{"compound": "orthorhombic YTaN₂O", "space_group": "Pmc2₁", "system": "(010)-oriented surface, 12.2 Å thick", "method": "HISS+SOC", "calculated E_gap [eV]": 3.7, "measured": "bulk YTaN2O (alloy, Pnma): band gap = 2.1 eV (diffuse reflectance)"}
{"compound": "tetragonal Zr₅TaZn₄", "space_group": "P4/mmm", "system": "(110)-oriented surface, 4.7 Å thick", "method": "r2SCAN meta-GGA", "calculated E_gap [eV]": 0.0}